## ordered Cu3Ta0.5Nb0.5S4 (P-42m)
PET-OMAD-S (machine-learned potential) results
formation energy from the elements: -0.6 eV/atom

## Ti2Pb3C3Sn2 (R3m)
PBEsol results
remark: doubtful: it includes the strain energy of another functional's geometry
formation energy from the elements: 1.1 eV/atom

## Mg3SeTe2 (P3m1)
r2SCAN results
formation energy from the elements: -1.2 eV/atom

## Cu3Ag3Sn2 (P4mm)
PET-OMAD-S (machine-learned potential) results
formation energy from the elements: 0.1 eV/atom

## Ge2SeCTe5 (P3m1)
rVV10 results
formation energy from the elements: 0.5 eV/atom

## Ge2Al2S5 (P-3m1)
LDA results
formation energy from the elements: -0.8 eV/atom

## TiCrN2 (P4/mmm)
PBEsol results
formation energy from the elements: -1.3 eV/atom

## PtNi2 (Immm)
MACE-MPA-0 (machine-learned potential) results
formation energy from the elements: -0.1 eV/atom

## Pb2RuSnO6 (Pmm2)
vdW-DF-cx results
remark: doubtful: it includes the strain energy of another functional's geometry
formation energy from the elements: -1.3 eV/atom

## ordered CoW0.5Mo0.5O4 (P2)
PBE results
formation energy from the elements: -1.6 eV/atom

## Rb3NbO8 (I-42m)
PBEsol results
formation energy from the elements: -1.5 eV/atom

## SnSSe, sheet
r2SCAN results
formation energy from the elements: -0.4 eV/atom

## ordered HfGa0.75Al0.25 (Pmmm)
PBEsol results
formation energy from the elements: -0.4 eV/atom

## VTa (P-3m1)
PBE+D3(BJ)-ATM+SOC results
formation energy from the elements: 0.4 eV/atom

## PbHfCSe (P3m1)
LDA results
formation energy from the elements: 0.1 eV/atom

## ordered Sr0.5Ca0.5Zr0.5Ti0.5O3 (P42/m)
MACE-MPA-0 (machine-learned potential) results
formation energy from the elements: -3.3 eV/atom

## CaSi2 (Fm-3m)
r2SCAN results
formation energy from the elements: 0.6 eV/atom
observed: CaSi2 (6-layer polytype, R-3m): formation enthalpy = -113.4 kJ/mol, or -0.3918 eV/atom (powder, 298 K, Knudsen effusion mass spectrometry and microbalance)

## AgAlNF (P3m1)
LDA results
remark: doubtful: it includes the strain energy of another functional's geometry
formation energy from the elements: -0.4 eV/atom

## Cu3Ni (Pm-3m)
PBEsol results
formation energy from the elements: 0.0 eV/atom

## ordered BaZr0.5Hf0.5O3 (P4/mmm)
r2SCAN results
formation energy from the elements: -3.6 eV/atom

## Ru2NiCu (R-3m)
PET-OMat-S (machine-learned potential) results
formation energy from the elements: 0.2 eV/atom

## TiMoCN (R3m)
PBE results
formation energy from the elements: -0.7 eV/atom

## Tl2CdSnTe4 (I-42m)
PBE results
formation energy from the elements: -0.3 eV/atom

## ordered Na0.25Rb0.75H (C2)
revPBE+D3 results
remark: doubtful: it includes the strain energy of another functional's geometry
formation energy from the elements: -0.1 eV/atom